First-principles data

DFT-HSE06 gives Sb2Se2S (space group No. 62) a calculated min. direct gap of 1.58 eV. Measurements on Sb2Se2S (alloy, Pnma) find a band gap of 1.25 eV (nanostructure, optical absorption).
r²SCAN+rVV10 predicts that Ag2CuO(SeO3) (space group No. 11) has a volume of 14 Å3/atom.
DFT-r2SCAN predicts that the Ni-Pd compound Ni3Pd4 (space group No. 139) has a largest site-resolved magnetic moment of 1.03 μB, a magnetization of 0.51 T, a modulus of the electron spin polarization P(EF) of 76 % and an energetic preference for ferromagnetism over the lowest-lying alternative ordering of 8 meV per magnetic atom.
DFT-r2SCAN gives Fe2Ni2Ir (space group C2/m) a volume of 12 Å3/atom.
DFT-HSE06 gives iron osmium oxide (FeOsO4) (space group No. 65) a calculated min. direct gap of 1.24 eV.
DFT-r2SCAN gives TaMnCo2 (space group Fm-3m) a formation energy per atom of -0.3 eV/atom.
DFT-r2SCAN gives cubic Ca2Si a calculated band gap volume deformation potential of 1.14 eV, a dE_g/dP of -29.1 meV per GPa and a calculated direct-gap volume deformation potential aV of 1.38 eV.
DFT-r2SCAN gives ScSn2O3F (space group No. 8) a formation energy per atom of -2.4 eV/atom.
r²SCAN+rVV10 predicts that S (space group No. 152) (NM calculation) has a volume of 25 Å3/atom. As measured, S (Fddd) has a volume of 25.78 Å³/atom (diffraction).
r²SCAN+U gives zirconium vanadium oxide (ZrV2O6) (space group No. 41) (remark: the magnetic order is undecided) a largest site-resolved magnetic moment of 0.79 μB, a magnetization of 0.25 T and an energetic preference for ferromagnetism over the lowest-lying alternative ordering of 0.0 meV per magnetic atom.
DFT-r2SCAN predicts that copper zinc oxide (CuZn2O3) (space group No. 115) has a largest site-resolved magnetic moment of 0.60 μB, a magnetization of 0.00 T and an energetic preference for ferromagnetism over the lowest-lying alternative ordering of -25 meV per magnetic atom.
r²SCAN+DMFT at 600 K predicts that Cu2As2O7 (space group No. 43) (double counting: following, kelvin: 600) has a proportion of states on the magnetic ions at the poorer edge of the DMFT band gap, defined as 0 if the gap is absent or set by a broad band of 54 %.
PBEsol+DMFT at 600 K with a fixed double counting, paramagnetic predicts that LiMgCr6GaC3 (space group No. 156) has an Eg (DMFT, paramagnetic) of 0.0 eV, a mass renormalisation factor within DMFT of 1.47, an electronic specific heat coefficient γ per formula unit from dynamical mean-field theory of 35.1 mJ/(mol K²), a maximum DMFT instantaneous local moment √⟨m_z²⟩ of 2.09 μB and a largest long-lived local moment along one axis in paramagnetic DMFT of 0.54 μB.
r²SCAN+rVV10 gives Cu3SnTe4 (space group I-42m) (no spin) a formation energy per atom of -0.2 eV/atom.
DFT-r2SCAN gives Na4CuNi2MnF12 (space group No. 9) a net magnetic moment μ of 0.0 μB/atom.
r²SCAN+rVV10 predicts that V2TeSe3 (space group No. 6) has a mass per unit volume of 5.89 g/cm^3, an energy relative to competing phases of 76 meV atom⁻¹, a cohesive energy per atom of 4.16 eV/atom and a DOS at EF of 0.40 per eV per atom.